Relaxed structures from a DFT study of interstitial P in PbS (Fm-3m)

They can include metastable forms and reference structures, such as a clean host or a free molecule. Learned potentials proposed many of the starting structures, and made any amorphous part.

A periodic cell (PPb27S27, charge -3), relaxed in r2SCAN+rVV10:
55
Lattice="8.9129 0 -8.9129 0 8.9129 -8.9129 8.9129 8.9129 0" pbc="T T T"
S 11.657 11.72 -15.116
S 15.09 15.077 -15.127
S 8.954 8.871 -14.858
Pb 11.897 8.967 -14.847
P 13.359 13.404 -13.319
S 8.965 5.864 -11.906
S 5.892 8.925 -11.931
Pb 8.915 8.905 -11.898
Pb 14.853 8.957 -11.891
S 8.797 11.804 -11.901
Pb 6.053 5.972 -11.784
S 11.834 9.009 -11.844
S 15.121 11.697 -11.654
Pb 11.753 12.002 -11.747
S 11.599 15.098 -11.631
S 11.89 5.88 -8.969
S 14.852 8.871 -8.96
S 5.926 11.818 -9.019
Pb 5.97 2.931 -8.894
S 8.91 2.902 -8.909
S 5.914 5.877 -8.886
Pb 8.926 5.893 -8.906
Pb 2.948 5.953 -8.859
S 2.97 8.872 -8.876
Pb 5.928 8.916 -8.908
S 8.91 8.865 -8.915
Pb 11.901 8.907 -8.907
Pb 8.909 11.859 -8.903
S 8.903 14.792 -8.911
Pb 8.917 17.797 -8.91
S 11.896 11.813 -8.796
Pb 8.897 2.935 -5.964
S 5.953 3.022 -5.957
Pb 0.054 5.948 -5.965
Pb 11.817 5.961 -6.016
S 5.985 8.994 -5.99
Pb 6.032 12.021 -6.018
Pb 5.943 0.032 -5.944
Pb 3.007 2.996 -5.908
S 8.875 5.881 -5.931
S 2.99 5.955 -5.93
Pb 5.936 5.972 -5.932
Pb 8.918 8.912 -5.925
S 11.921 8.944 -5.907
S 9.023 11.814 -5.935
Pb 2.972 0.033 -2.97
S 2.979 3.031 -2.98
Pb 5.917 2.987 -2.999
S 5.905 5.934 -3.02
Pb 2.988 5.974 -2.986
S 8.864 8.863 -2.973
Pb 0.04 2.925 -2.949
Pb 8.851 5.949 -2.945
Pb 5.967 5.951 -0.062
Pb 2.952 2.93 -0.034

A periodic cell (PPb27S27, charge -1), relaxed in r2SCAN+rVV10:
55
Lattice="8.9129 0 -8.9129 0 8.9129 -8.9129 8.9129 8.9129 0" pbc="T T T"
S 11.933 11.795 -14.973
S 14.972 14.8 -14.959
Pb 6.035 8.9 -14.887
S 8.925 8.904 -14.919
Pb 9.024 11.865 -14.871
P 12.454 14.352 -12.46
S 14.937 11.788 -11.971
S 9.057 5.896 -11.928
S 11.872 8.752 -11.94
S 5.986 8.925 -11.943
Pb 9 8.864 -11.891
S 8.929 11.839 -11.946
Pb 5.984 11.864 -11.896
Pb 6.127 5.98 -11.846
Pb 11.931 11.761 -11.841
S 11.203 15.32 -11.156
S 11.784 5.939 -9.059
S 8.889 2.925 -8.952
S 5.85 5.909 -8.986
Pb 8.963 5.911 -8.96
S 8.902 8.89 -8.971
Pb 11.915 8.87 -8.963
S 14.844 8.901 -8.967
S 5.942 11.833 -8.989
Pb 8.997 17.775 -8.955
Pb 6.002 2.94 -8.932
Pb 5.972 8.904 -8.914
S 2.972 8.972 -8.909
Pb 3.027 11.847 -8.919
Pb 8.954 11.872 -8.915
S 11.874 11.872 -8.94
Pb 5.972 14.832 -8.903
S 8.777 14.825 -8.898
Pb 3.042 5.86 -8.605
Pb 11.928 5.995 -6.141
S 5.983 2.915 -6.024
S 8.998 5.92 -5.972
S 5.97 8.881 -6.018
S 11.884 8.935 -6.032
S 8.94 11.848 -6.001
Pb 3.052 2.961 -5.917
Pb 0.038 5.922 -5.939
Pb 5.991 5.932 -5.946
Pb 3.037 8.909 -5.945
Pb 8.966 8.908 -5.942
Pb 5.999 11.882 -5.934
S 3.069 5.904 -5.803
Pb 3.109 0.067 -3.065
S 5.846 5.895 -3.073
Pb 0.05 2.93 -2.977
S 2.998 2.871 -3.037
Pb 2.977 5.891 -2.959
Pb 8.66 5.862 -3.05
Pb 5.98 8.908 -2.981
S 8.849 8.928 -3.04

A periodic cell (PPb27S27, charge +1), relaxed in r2SCAN+rVV10 with forces of up to 0.11 eV/Å left:
55
Lattice="8.9129 0 -8.9129 0 8.9129 -8.9129 8.9129 8.9129 0" pbc="T T T"
P 12.457 11.17 -15.482
Pb 5.969 8.923 -14.852
Pb 17.744 14.812 -14.883
S 9.004 8.911 -14.835
S 14.781 14.857 -14.829
Pb 11.739 8.671 -14.72
S 11.473 12.514 -14.346
S 11.882 8.924 -11.967
Pb 11.854 5.906 -11.861
S 8.932 5.955 -11.875
S 5.936 8.918 -11.866
Pb 8.854 8.899 -11.851
Pb 5.957 11.879 -11.857
S 14.806 11.883 -11.869
Pb 17.794 11.878 -11.897
Pb 14.812 14.847 -11.874
Pb 11.867 17.787 -11.865
S 8.868 11.901 -11.849
S 11.886 14.864 -11.817
Pb 11.895 11.864 -11.625
S 2.987 8.877 -9.05
Pb 11.849 14.878 -8.97
S 8.948 2.977 -8.894
S 5.957 5.94 -8.89
Pb 8.851 5.942 -8.941
Pb 5.913 8.919 -8.898
S 8.933 8.917 -8.901
Pb 11.867 8.916 -8.949
S 14.862 8.915 -8.886
S 6.005 11.882 -8.924
Pb 8.855 11.871 -8.938
Pb 14.827 11.871 -8.892
S 8.928 14.859 -8.887
S 11.897 5.911 -8.822
S 11.934 11.879 -8.809
S 12.018 9.114 -6.064
Pb 8.719 2.971 -5.971
Pb 5.975 5.96 -5.953
Pb 11.905 6.275 -6.031
Pb 2.959 3.026 -5.936
S 5.89 2.989 -5.929
S 2.953 5.919 -5.887
S 8.886 5.964 -5.927
S 6.09 8.882 -5.919
Pb 8.886 8.886 -5.948
Pb 6.139 11.862 -5.886
S 9.049 11.866 -5.919
S 2.926 2.951 -3.108
Pb 8.881 5.915 -2.993
Pb 5.967 8.893 -2.968
S 5.94 5.946 -2.944
S 8.898 8.933 -2.938
Pb 2.877 2.955 -0.248
Pb 5.931 5.929 -0.025
Pb 8.893 8.896 -0.036

A periodic cell (PPb27S27, charge +1, atomic moments summing to 1.3 μB), relaxed in r2SCAN+rVV10 with forces of up to 0.12 eV/Å left:
55
Lattice="8.9129 0 -8.9129 0 8.9129 -8.9129 8.9129 8.9129 0" pbc="T T T"
P 12.643 11.245 -15.602
S 8.961 8.904 -14.876
S 14.842 14.786 -14.863
S 11.466 12.379 -14.435
S 8.935 5.93 -11.909
Pb 5.96 5.969 -11.857
S 5.959 8.89 -11.895
Pb 8.903 8.899 -11.874
S 11.902 8.911 -11.937
Pb 6.002 11.874 -11.86
S 8.92 11.875 -11.894
S 14.863 11.868 -11.912
Pb 8.941 14.835 -11.917
S 11.901 14.861 -11.878
Pb 11.904 17.785 -11.875
Pb 11.927 11.861 -11.68
S 2.951 8.806 -9.004
S 6.016 11.869 -9.002
Pb 8.887 11.869 -8.973
Pb 11.887 14.871 -8.972
S 8.93 2.953 -8.927
S 5.951 5.918 -8.929
S 11.886 5.866 -8.909
Pb 8.89 5.961 -8.929
Pb 5.933 8.928 -8.899
S 8.913 8.889 -8.937
Pb 11.892 8.914 -8.932
S 14.847 8.889 -8.918
S 11.914 11.821 -8.86
Pb 14.852 11.87 -8.912
Pb 5.965 14.83 -8.939
S 8.919 14.838 -8.933
Pb 5.961 0.006 -5.955
S 5.886 2.915 -5.987
Pb 8.708 2.943 -5.988
Pb 2.998 2.983 -5.971
S 8.9 5.941 -5.964
Pb 11.951 6.191 -6.01
Pb 8.901 8.87 -5.963
S 11.932 9.012 -5.994
S 9.009 11.875 -5.963
Pb 8.924 14.861 -5.965
S 2.966 5.902 -5.941
Pb 6.001 5.965 -5.948
Pb 2.919 8.706 -5.898
S 6.029 8.811 -5.933
Pb 6.232 11.939 -5.827
S 2.99 2.97 -3.07
S 5.954 5.928 -2.985
Pb 2.993 5.952 -2.98
Pb 5.98 8.879 -2.978
S 8.93 8.905 -2.992
Pb 8.937 11.875 -2.993
Pb 2.863 3.015 -0.282
Pb 8.916 8.875 -0.041

A periodic cell (PPb27S27, charge +3), relaxed in r2SCAN+rVV10 with forces of up to 0.26 eV/Å left:
55
Lattice="8.9129 0 -8.9129 0 8.9129 -8.9129 8.9129 8.9129 0" pbc="T T T"
Pb 12.087 12.024 -17.732
P 17.222 17.276 -17.224
S 8.741 8.752 -15.227
S 11.873 11.876 -14.889
S 14.844 14.845 -14.851
Pb 14.805 11.876 -14.798
Pb 11.891 14.807 -14.801
Pb 14.697 17.8 -14.698
Pb 17.747 12.024 -12.071
Pb 12.025 17.769 -12.022
S 8.874 5.908 -11.863
Pb 8.995 8.982 -11.871
Pb 11.871 11.877 -11.865
S 14.873 11.866 -11.883
Pb 14.799 14.802 -11.885
S 11.858 14.873 -11.87
S 5.906 8.875 -11.837
S 11.818 8.916 -11.829
S 8.914 11.827 -11.836
S 9.101 9.149 -9.092
Pb 11.876 8.971 -8.993
Pb 8.989 11.9 -8.989
Pb 5.922 3.018 -8.878
Pb 3.039 5.911 -8.881
S 5.873 5.859 -8.899
S 11.85 5.904 -8.886
Pb 8.915 6.002 -8.913
Pb 5.973 8.876 -8.901
S 5.927 11.81 -8.895
S 11.821 11.822 -8.936
Pb 5.807 14.696 -8.896
S 3.227 8.718 -8.784
S 8.791 15.33 -8.796
S 8.701 3.302 -8.729
S 15.224 8.75 -8.747
Pb 8.909 8.884 -5.963
S 5.923 2.949 -5.926
Pb 3 2.986 -5.894
Pb 8.892 3.031 -5.932
S 2.942 5.928 -5.921
Pb 5.902 5.883 -5.898
S 8.894 5.867 -5.881
Pb 3.039 8.879 -5.937
S 5.871 8.896 -5.872
S 11.832 8.884 -5.913
S 8.885 11.817 -5.929
Pb 8.9 14.706 -5.814
S 8.774 8.733 -3.212
S 3.001 3.004 -3.022
Pb 5.905 2.983 -2.989
Pb 2.994 5.908 -2.988
S 5.915 5.921 -2.95
Pb 8.886 5.918 -3.042
Pb 5.935 8.877 -3.034
Pb 0.937 1.026 -0.922

A periodic cell (PPb27S27, atomic moments summing to 0.7 μB), relaxed in r2SCAN+rVV10 with forces of up to 0.18 eV/Å left:
55
Lattice="8.9129 0 -8.9129 0 8.9129 -8.9129 8.9129 8.9129 0" pbc="T T T"
P 12.468 11.229 -15.481
Pb 11.771 8.721 -14.754
S 8.964 8.9 -14.823
S 14.815 14.872 -14.84
S 11.386 12.475 -14.299
S 8.915 5.956 -11.854
S 5.942 8.905 -11.874
Pb 8.864 8.901 -11.859
S 11.878 8.897 -11.918
Pb 5.946 11.879 -11.87
S 14.808 11.878 -11.883
Pb 14.8 14.854 -11.89
Pb 11.865 17.796 -11.875
S 8.848 11.894 -11.825
S 11.885 14.873 -11.793
Pb 11.888 11.851 -11.641
S 2.997 8.864 -9.036
S 6.034 11.877 -8.967
S 8.955 2.979 -8.885
S 5.975 5.941 -8.912
Pb 8.869 5.948 -8.922
S 11.907 5.945 -8.865
Pb 5.906 8.936 -8.894
S 8.937 8.911 -8.899
Pb 11.881 8.933 -8.921
S 14.888 8.9 -8.918
Pb 8.875 11.877 -8.928
Pb 14.841 11.876 -8.897
S 8.929 14.87 -8.884
Pb 11.859 14.887 -8.943
S 11.945 11.892 -8.826
Pb 5.94 0.019 -5.955
S 5.885 2.99 -5.95
Pb 8.712 2.955 -5.964
Pb 5.946 5.965 -5.961
Pb 11.907 6.214 -6.036
S 11.975 9.036 -6.01
Pb 8.872 14.823 -5.961
Pb 2.976 3.004 -5.946
S 2.951 5.896 -5.885
S 8.862 5.973 -5.917
S 6.076 8.869 -5.933
Pb 8.892 8.891 -5.95
Pb 6.103 11.896 -5.895
S 9.045 11.862 -5.909
S 2.922 2.939 -3.098
Pb 2.934 5.906 -2.986
Pb 8.894 5.915 -3.006
Pb 5.945 8.896 -2.993
Pb 8.901 11.875 -2.992
S 5.943 5.947 -2.95
S 8.89 8.923 -2.926
Pb 2.904 2.984 -0.202
Pb 5.936 5.934 -0.033
Pb 8.916 8.906 -0.018

A periodic cell (PPb27S27, charge +2, atomic moments summing to 0.4 μB), relaxed in r2SCAN+rVV10:
55
Lattice="8.9129 0 -8.9129 0 8.9129 -8.9129 8.9129 8.9129 0" pbc="T T T"
Pb 14.885 14.903 -17.771
S 11.649 11.609 -15.086
S 8.795 8.845 -14.869
Pb 8.878 11.775 -14.923
S 14.827 14.852 -14.442
P 13.595 13.651 -13.145
S 11.874 8.886 -11.981
S 9.182 5.921 -11.943
Pb 9.003 8.941 -11.886
S 5.919 9.243 -11.905
Pb 11.704 11.663 -11.891
S 8.92 11.873 -11.921
S 14.882 12.528 -11.862
Pb 8.975 14.899 -11.856
S 12.303 14.854 -11.911
Pb 14.948 8.982 -11.79
Pb 6.458 6.429 -11.373
S 11.843 11.813 -9.053
S 8.848 2.943 -8.977
S 11.874 5.885 -8.999
S 2.953 8.849 -9.027
S 8.874 8.886 -8.951
Pb 8.94 5.899 -8.887
Pb 11.89 8.869 -8.919
S 14.825 8.932 -8.904
Pb 2.903 11.774 -8.946
S 5.902 11.876 -8.907
Pb 8.927 11.853 -8.899
S 8.893 14.823 -8.932
Pb 11.861 14.784 -8.913
Pb 8.921 17.783 -8.905
Pb 5.918 2.973 -8.814
Pb 5.94 8.942 -8.826
S 5.881 5.926 -8.652
Pb 11.593 5.883 -6.234
Pb 5.938 11.665 -6.122
S 5.796 2.936 -5.964
S 2.887 5.767 -6.028
S 8.828 5.883 -5.952
S 11.788 8.735 -6.035
Pb 2.887 8.827 -6.026
S 5.842 8.886 -5.953
S 8.771 11.809 -5.981
Pb 11.827 11.798 -6
Pb 8.916 14.783 -5.966
Pb 5.907 0.048 -5.876
Pb 5.875 5.928 -5.859
Pb 8.908 8.87 -5.938
S 2.951 2.934 -3.115
Pb 3.034 0.044 -3.004
Pb 0.1 2.969 -2.995
Pb 5.961 3.068 -2.953
Pb 3.059 5.924 -3.041
S 8.923 8.929 -3.001
S 6.156 6.218 -2.764

A periodic cell (PPb27S27, charge +3), relaxed in r2SCAN+rVV10 with forces of up to 0.12 eV/Å left:
55
Lattice="8.9129 0 -8.9129 0 8.9129 -8.9129 8.9129 8.9129 0" pbc="T T T"
Pb 8.881 5.979 -14.851
S 8.9 8.908 -14.876
S 14.843 14.709 -14.868
Pb 11.909 8.983 -14.833
Pb 14.839 11.855 -14.84
Pb 6.19 8.619 -14.741
S 11.683 12.134 -14.62
S 5.991 8.862 -11.954
S 8.96 5.883 -11.912
Pb 8.954 8.879 -11.876
S 8.959 11.853 -11.889
S 14.889 11.85 -11.928
Pb 8.958 14.841 -11.864
S 11.919 14.857 -11.867
Pb 6.007 5.904 -11.839
Pb 11.946 5.971 -11.789
S 11.945 8.906 -11.846
Pb 5.99 11.833 -11.8
Pb 17.806 11.836 -11.824
Pb 11.855 11.94 -11.828
Pb 3.044 8.903 -11.725
Pb 6.18 2.944 -9.106
Pb 11.803 8.616 -9.134
S 15.111 8.768 -9.115
S 6.037 11.795 -8.969
Pb 6.05 14.831 -8.967
Pb 8.954 17.733 -8.981
S 9 2.93 -8.908
S 5.992 5.832 -8.928
S 11.932 5.802 -8.888
Pb 8.933 5.902 -8.907
Pb 3.042 5.956 -8.853
S 3.121 8.765 -8.868
Pb 6.012 8.811 -8.935
S 9.023 8.855 -8.924
Pb 8.87 11.83 -8.912
Pb 2.998 11.851 -8.854
S 8.983 14.776 -8.911
S 11.987 11.659 -8.368
P 13.098 10.321 -7.127
S 5.438 2.751 -6.033
S 8.915 5.943 -5.952
S 5.928 8.757 -6.045
Pb 8.791 8.907 -5.972
S 8.693 11.87 -5.956
Pb 8.893 3.032 -5.866
Pb 5.949 5.959 -5.943
Pb 11.856 6.015 -5.85
S 2.979 6.233 -5.942
S 11.738 9.474 -5.758
Pb 2.546 3.458 -5.478
S 5.962 5.872 -3.01
Pb 6.053 8.824 -2.963
S 8.998 8.885 -3.019
S 3.028 2.948 -2.715

A periodic cell (PPb27S27, charge +1), relaxed in r2SCAN+rVV10:
55
Lattice="8.9129 0 -8.9129 0 8.9129 -8.9129 8.9129 8.9129 0" pbc="T T T"
Pb 11.867 9 -14.86
Pb 14.794 11.95 -14.875
S 8.958 9.076 -14.769
S 11.899 11.993 -14.825
Pb 11.992 14.967 -14.825
S 14.769 14.95 -14.768
S 9.085 6.112 -12.199
Pb 8.935 8.947 -11.952
Pb 14.818 14.901 -11.957
Pb 14.815 8.954 -11.886
S 8.944 11.943 -11.863
Pb 11.891 11.925 -11.909
S 14.889 11.887 -11.868
Pb 8.947 14.881 -11.877
S 11.998 14.922 -11.949
S 5.997 8.95 -11.846
S 11.936 8.984 -11.809
Pb 8.372 5.364 -9.54
S 12.091 5.84 -9.122
S 8.975 14.622 -9.107
Pb 8.904 11.866 -8.995
Pb 5.842 8.913 -8.896
Pb 11.948 8.874 -8.892
S 14.807 8.976 -8.879
S 11.92 11.798 -8.873
Pb 14.728 11.83 -8.916
S 6.01 11.903 -8.899
Pb 11.85 14.851 -8.932
Pb 8.906 17.783 -8.921
S 8.996 2.701 -8.787
S 2.926 8.881 -8.843
S 5.811 6.014 -8.738
S 8.775 8.504 -8.748
P 9.672 6.824 -7.718
Pb 0.003 6.056 -6.055
S 2.833 6.064 -6.051
Pb 2.988 3.038 -5.95
Pb 8.893 3.013 -5.962
S 8.584 6.13 -6.019
Pb 5.907 0.105 -5.905
S 5.956 3.04 -5.912
Pb 5.754 6.021 -5.917
S 5.978 9.032 -5.901
S 8.931 12.009 -5.891
S 11.967 9.083 -5.839
Pb 8.865 9.175 -5.745
Pb 8.919 11.933 -3.064
Pb 3.021 0.076 -2.973
S 2.996 3.008 -2.962
Pb 5.939 3.025 -2.983
Pb 3.051 5.988 -3.003
S 6.066 5.969 -2.896
S 8.957 9.036 -2.894
Pb 3.007 3.005 -0.033
Pb 5.955 5.925 -0.048

A periodic cell (PPb27S27, charge +1), relaxed in r2SCAN+rVV10 with forces of up to 0.15 eV/Å left:
55
Lattice="8.9129 0 -8.9129 0 8.9129 -8.9129 8.9129 8.9129 0" pbc="T T T"
P 12.959 11.586 -15.929
S 8.881 8.924 -14.884
Pb 14.841 17.789 -14.871
S 14.959 14.77 -14.784
Pb 15.201 12.051 -14.586
S 11.521 12.106 -14.494
Pb 11.887 6.025 -11.957
S 8.935 5.913 -11.902
S 5.967 8.897 -11.869
Pb 8.927 8.886 -11.903
Pb 6.005 11.855 -11.873
S 8.955 11.872 -11.93
S 14.856 11.881 -11.885
S 11.905 14.866 -11.929
Pb 11.89 17.75 -11.885
Pb 5.952 6.014 -11.824
S 11.91 8.924 -11.85
Pb 11.914 11.834 -11.678
Pb 11.614 3.125 -9.256
S 6.11 11.866 -9.079
S 11.819 5.845 -9.012
S 2.909 8.72 -8.973
Pb 8.902 11.855 -8.98
S 8.912 2.968 -8.919
S 5.914 5.958 -8.883
Pb 8.843 6.013 -8.939
Pb 5.891 8.94 -8.867
S 8.891 8.9 -8.942
Pb 11.891 8.872 -8.91
S 14.833 8.886 -8.897
Pb 14.83 11.851 -8.895
Pb 5.933 14.782 -8.914
S 8.877 14.849 -8.929
Pb 11.861 14.841 -8.934
Pb 8.888 17.739 -8.94
S 11.977 11.732 -8.783
Pb 3.077 8.95 -6.052
S 5.813 2.833 -6.03
Pb 8.705 2.918 -5.976
Pb 0.065 6.025 -5.961
S 3.038 6.014 -6.006
S 8.963 5.955 -5.957
Pb 11.894 6.012 -5.959
Pb 8.912 8.843 -5.955
S 8.924 11.904 -5.997
Pb 11.887 11.875 -5.95
Pb 5.954 5.936 -5.934
S 6.004 8.732 -5.885
S 11.871 8.971 -5.927
S 3.022 2.994 -2.981
Pb 8.928 5.935 -2.999
Pb 5.961 8.831 -2.952
S 8.929 8.907 -2.993
Pb 8.921 11.856 -2.99
S 5.964 5.936 -2.933

A periodic cell (PPb27S27, atomic moments summing to 0.6 μB), relaxed in r2SCAN+rVV10 with forces of up to 0.18 eV/Å left:
55
Lattice="8.9129 0 -8.9129 0 8.9129 -8.9129 8.9129 8.9129 0" pbc="T T T"
S 8.895 8.896 -14.855
S 11.92 11.868 -14.871
Pb 11.93 14.845 -14.889
Pb 8.938 11.928 -14.815
S 14.9 14.858 -14.832
Pb 5.999 8.869 -14.589
S 14.829 11.838 -11.989
S 8.923 5.902 -11.872
Pb 8.903 8.9 -11.855
S 11.918 8.901 -11.873
S 8.917 11.879 -11.862
Pb 11.859 11.924 -11.907
S 11.885 14.831 -11.917
Pb 14.882 14.815 -11.889
S 6.023 8.802 -11.77
P 15.746 8.615 -9.784
Pb 6.002 2.984 -8.962
S 8.818 8.815 -8.96
Pb 11.641 8.865 -8.966
S 6.026 11.902 -8.979
S 9.036 2.938 -8.858
S 5.965 5.886 -8.918
Pb 8.932 5.91 -8.922
S 11.883 5.94 -8.946
S 3.115 8.924 -8.921
Pb 5.973 8.927 -8.928
Pb 3.063 11.942 -8.935
Pb 8.949 11.887 -8.906
S 11.934 11.914 -8.931
S 9.001 14.706 -8.873
Pb 11.932 14.807 -8.934
Pb 0.346 9.034 -8.722
S 14.339 9.14 -8.378
S 5.95 8.931 -6.073
S 5.983 3.001 -5.977
S 3.006 5.93 -5.961
Pb 5.974 5.888 -5.976
Pb 3.017 8.892 -5.973
Pb 5.966 11.944 -6.02
Pb 11.93 11.867 -5.984
S 8.959 5.917 -5.922
Pb 8.971 8.895 -5.923
S 11.872 8.903 -5.932
S 8.95 11.871 -5.903
Pb 8.952 14.799 -5.931
Pb 5.784 9.016 -3.307
S 9.054 8.877 -3.073
S 2.962 2.964 -2.987
Pb 5.947 2.972 -2.995
S 5.924 5.789 -3.042
Pb 2.98 5.884 -2.998
Pb 11.888 8.89 -3.013
Pb 8.921 11.829 -2.966
Pb 8.904 5.972 -2.942
Pb 6.065 5.996 -0.104

A periodic cell (PPb27S27, atomic moments summing to 0.6 μB), relaxed in r2SCAN+rVV10 with forces of up to 0.12 eV/Å left:
55
Lattice="8.9129 0 -8.9129 0 8.9129 -8.9129 8.9129 8.9129 0" pbc="T T T"
Pb 11.831 11.871 -17.77
Pb 17.803 17.721 -17.739
Pb 14.502 11.763 -15.024
S 14.769 14.969 -14.863
Pb 11.803 8.82 -14.832
S 8.834 8.858 -14.763
Pb 8.881 11.846 -14.816
S 11.745 11.842 -14.814
Pb 14.833 17.785 -14.842
Pb 17.697 14.752 -14.737
S 8.836 11.97 -11.975
Pb 11.857 5.972 -11.851
S 5.958 8.904 -11.89
Pb 8.892 8.877 -11.863
Pb 14.842 8.939 -11.886
Pb 14.849 14.809 -11.889
Pb 11.903 17.75 -11.854
S 8.943 6.058 -11.785
S 11.921 8.901 -11.842
Pb 11.906 11.876 -11.818
S 14.763 11.891 -11.783
S 11.905 14.845 -11.831
Pb 9.067 2.826 -11.527
Pb 8.844 11.883 -9.186
S 5.916 5.941 -8.914
S 11.873 5.93 -8.873
Pb 8.885 5.963 -8.869
Pb 14.82 5.979 -8.907
Pb 5.912 8.84 -8.931
S 8.891 8.845 -8.858
S 2.954 8.901 -8.871
Pb 11.835 8.897 -8.864
S 14.833 8.902 -8.925
S 5.965 11.876 -8.87
S 11.915 11.858 -8.906
Pb 14.798 11.876 -8.929
S 8.877 14.815 -8.927
Pb 11.828 14.823 -8.859
S 8.93 2.917 -8.762
S 9.475 11.669 -6.503
S 5.805 8.921 -5.986
Pb 3.242 2.984 -5.86
S 6.041 3.06 -5.861
S 3 5.907 -5.878
Pb 5.933 5.968 -5.911
S 8.903 6.038 -5.913
Pb 11.83 5.977 -5.912
Pb 8.86 8.922 -5.892
S 11.854 8.856 -5.896
P 8.055 12.114 -5.078
S 2.924 2.962 -2.954
Pb 5.96 2.971 -2.992
S 5.96 5.974 -2.963
Pb 8.873 5.955 -2.967
S 8.971 8.918 -2.821

A periodic cell (PPb27S27, charge -1), relaxed in r2SCAN+rVV10 with forces of up to 0.10 eV/Å left:
55
Lattice="8.9129 0 -8.9129 0 8.9129 -8.9129 8.9129 8.9129 0" pbc="T T T"
S 8.879 8.889 -15.051
Pb 14.835 11.91 -14.872
S 14.814 14.776 -14.944
Pb 17.794 14.896 -14.886
Pb 11.861 8.905 -14.819
S 11.849 11.899 -14.83
Pb 11.84 14.815 -14.818
P 6.675 8.843 -12.645
Pb 6.05 6.115 -12.01
Pb 6.02 11.737 -11.979
S 8.988 5.852 -11.895
Pb 9.261 8.946 -11.895
Pb 14.843 8.95 -11.92
S 9.004 11.912 -11.879
Pb 11.955 11.93 -11.852
Pb 17.814 11.91 -11.911
S 14.885 11.971 -11.941
S 11.842 14.83 -11.87
S 12.095 8.924 -11.593
S 5.139 8.989 -11.256
S 9.092 8.905 -9.068
S 15.076 8.923 -9.126
Pb 5.986 3.005 -8.989
S 8.986 2.982 -8.916
S 6.02 5.926 -8.91
Pb 8.962 5.914 -8.943
S 11.935 5.918 -8.88
Pb 3.05 5.951 -8.918
Pb 11.956 8.905 -8.867
Pb 3.051 11.86 -8.924
S 6.027 11.922 -8.925
Pb 8.961 11.906 -8.929
S 11.945 11.905 -8.88
S 8.98 14.828 -8.927
Pb 6.049 8.9 -8.68
S 3.125 8.913 -8.634
Pb 14.561 8.928 -6.216
Pb 8.881 2.917 -5.973
S 5.89 2.995 -6.04
Pb 5.926 5.912 -5.95
S 8.894 5.899 -5.968
Pb 8.826 8.905 -5.983
S 8.891 11.886 -5.96
Pb 2.921 2.999 -5.895
S 2.943 5.915 -5.923
S 5.888 8.882 -5.878
S 11.767 8.905 -5.62
S 8.688 8.87 -3.184
S 2.94 3.018 -2.951
S 5.954 5.789 -3.01
Pb 8.881 5.899 -3.008
Pb 3.036 5.898 -2.944
Pb 11.423 8.87 -2.862
Pb 5.988 5.917 -0.079
Pb 8.916 8.908 -0.038

A periodic cell (PPb27S27, charge -1), relaxed in r2SCAN+rVV10 with forces of up to 0.21 eV/Å left:
55
Lattice="8.9129 0 -8.9129 0 8.9129 -8.9129 8.9129 8.9129 0" pbc="T T T"
P 12.39 11.617 -15.438
S 8.897 8.945 -14.947
Pb 11.959 14.745 -14.91
S 14.909 14.855 -14.899
Pb 14.875 17.781 -14.855
S 11.085 12.161 -13.951
S 8.887 5.975 -11.979
Pb 8.961 8.966 -11.954
S 8.662 11.881 -11.96
Pb 8.985 14.816 -11.981
Pb 5.948 5.959 -11.897
S 5.942 8.872 -11.944
Pb 5.938 11.868 -11.858
S 14.627 11.873 -11.869
S 11.889 15.015 -11.876
Pb 11.921 17.801 -11.912
S 11.878 9.004 -11.837
Pb 11.907 11.842 -11.407
S 9.096 2.97 -9.05
S 5.998 5.889 -8.963
S 11.928 5.907 -9.014
Pb 8.991 5.951 -8.979
S 3.059 8.758 -8.956
S 14.931 8.843 -8.972
Pb 0.106 8.886 -8.979
S 8.989 8.894 -8.994
Pb 6.049 14.833 -8.953
S 8.965 14.866 -9.018
Pb 6.008 2.951 -8.866
Pb 3.046 5.92 -8.902
Pb 11.968 8.844 -8.869
Pb 6.016 8.894 -8.901
S 6.142 11.814 -8.919
Pb 8.965 11.869 -8.911
S 12.117 11.747 -8.627
Pb 8.635 2.933 -6.114
S 8.871 6.018 -6.057
S 9.021 11.942 -6.092
S 5.832 2.924 -5.955
S 2.992 5.861 -6.004
Pb 5.958 5.939 -5.953
Pb 0.08 5.959 -5.985
S 5.998 8.825 -6.011
Pb 3.06 8.95 -5.994
Pb 8.973 8.878 -5.988
Pb 2.946 2.925 -5.868
S 11.895 8.709 -5.942
Pb 6.091 11.906 -5.831
S 2.726 3.12 -3.081
S 5.932 5.945 -3.018
Pb 2.969 5.99 -3.033
Pb 5.968 8.88 -2.982
S 8.893 8.875 -3.046
Pb 8.878 11.897 -3.043
Pb 3.048 3.001 -0.264

A periodic cell (PPb27S27, charge +3), relaxed in r2SCAN+rVV10:
55
Lattice="8.9129 0 -8.9129 0 8.9129 -8.9129 8.9129 8.9129 0" pbc="T T T"
Pb 17.73 15.099 -15.112
S 11.964 11.91 -14.96
S 8.94 8.986 -14.876
Pb 8.935 11.857 -14.851
Pb 14.807 11.873 -14.888
S 14.93 14.854 -14.913
S 11.868 14.932 -12.015
S 5.932 8.86 -11.939
S 11.858 8.979 -11.948
Pb 5.936 11.776 -11.862
S 14.641 11.838 -11.943
Pb 11.875 11.859 -11.901
Pb 8.927 14.732 -11.904
Pb 14.74 14.81 -11.944
Pb 11.887 17.747 -11.917
Pb 12.126 6.179 -11.805
Pb 8.888 8.795 -11.836
S 8.768 5.349 -11.746
S 8.736 11.599 -11.713
Pb 17.413 11.359 -11.474
S 6.012 5.917 -8.997
S 11.931 5.938 -9.008
S 2.983 8.931 -8.992
S 14.883 8.91 -8.983
S 5.975 11.862 -8.968
S 11.909 11.87 -8.999
Pb 5.978 14.839 -8.954
Pb 5.932 2.97 -8.895
Pb 3.07 5.985 -8.946
Pb 0.063 8.849 -8.856
Pb 5.986 8.877 -8.928
S 8.927 8.863 -8.949
Pb 11.933 8.914 -8.919
Pb 8.897 11.786 -8.906
Pb 3.003 11.88 -8.876
S 8.954 14.804 -8.912
Pb 8.973 5.9 -8.8
S 8.949 2.929 -8.71
S 3.215 6.019 -6.184
Pb 12.114 11.855 -6.177
S 6.01 2.958 -5.985
Pb 5.98 5.984 -6.046
Pb 11.927 5.981 -5.997
Pb 3.066 8.883 -6.022
S 5.985 8.935 -5.991
Pb 14.874 8.911 -5.965
S 11.916 8.95 -6.008
S 9.04 6.015 -5.942
Pb 8.966 8.835 -5.913
S 9.029 12.064 -5.465
P 1.218 4.493 -4.206
S 2.469 3.143 -3.107
S 5.924 5.888 -3.025
S 8.908 8.567 -3.008
Pb 5.905 8.833 -3.01
